Simulation summary

PET-OMat-S (machine-learned potential) predicts that PtEu (Cmcm, no. 63) has a min. optical phonon freq. at Γ (imag. as negative) of 57.24 cm^-1.
As measured, AlFe0.5Ni0.5 (alloy, Pm-3m) has a formation enthalpy of -89 kJ/mol (high-temperature direct synthesis calorimetry). LDA gives FeNiAl2 (P4/mmm) (remark: doubtful: it includes the strain energy of another functional's geometry) a ΔHf of -0.59 eV atom⁻¹.
PBEsol gives Zr2N2O (I4/mmm, no. 139) an a-axis lattice constant of 3.992 angstrom, a lattice parameter c of 11.02 angstrom, a crystallographic density Dx of 4.283 g/cm3, a mean nearest-neighbour (NN) spacing of 2.035 angstrom, a shortest N–X distance (X in the first shell) of 2.149 angstrom and a distance from N to its farthest first-shell neighbor of 2.149 angstrom.
r2SCAN gives SnIr2Mn (Fm-3m, no. 225) a DOS within ~0.2 eV of EF of 0.284 states/eV per atom, a mean Fermi speed of 5.700 10⁵ m/s, an electron spin polarization in an energy window around EF of 91.42 % and a maximum atom-resolved spin moment of 3.960 μB.
In experiments on CoO (phase not stated), the density is 6.45 g/cm³ (cubic). PBEsol predicts that CoO (P63mc, no. 186) (remark: not the ground state; doubtful) has an a-axis lattice constant of 2.702 angstrom, a lattice parameter c of 5.848 angstrom, a crystallographic density Dx of 6.732 g/cm3 and a mean nearest-neighbour (NN) spacing of 1.859 angstrom.
PBEsol gives V2SiAs2S2 (P-6m2) an average volume per atom of 17.3 Å^3/atom.
HSE06 predicts that Al2AuSrGe (I4mm, no. 107) (at 0.5 GPa) has a DOS within ~0.2 eV of EF of 0.201 states/eV per atom.
rVV10 gives XeC2O4F2 (C2/m, no. 12) (-4.5% biaxial strain in the (100) plane, other dimensions held) a mean nearest-neighbour (NN) spacing of 1.465 angstrom, a shortest Xe–X distance (X in the first shell) of 2.052 angstrom and a distance from Xe to its farthest first-shell neighbor of 2.052 angstrom.
HSE06+BSE gives Si6H16O4P2 (P-1, no. 2) an EB of the lowest-lying direct exciton of 1.216 eV and a refractive index n at 589 nm with electron-hole interaction of 1.976.
revPBE0 predicts that PbNiF6 (R-3, no. 148) has a maximum atom-resolved spin moment of 1.793 μB.
HSE06 gives Ir2FeNb (P4/mmm, no. 123) (remark: doubtful) an arithmetic mean of the Voigt and Reuss shear moduli of 125.3 GPa, a VRH Young's modulus of 324.8 GPa, an elastic modulus C11 of 368.2 GPa, an elastic modulus C12 of 196.5 GPa, an elastic modulus C13 of 210.2 GPa and an elastic modulus C33 of 430.4 GPa.
r2SCAN gives TaNb2Mo2W6 (Cm) an average volume per atom of 16.3 Å^3/atom.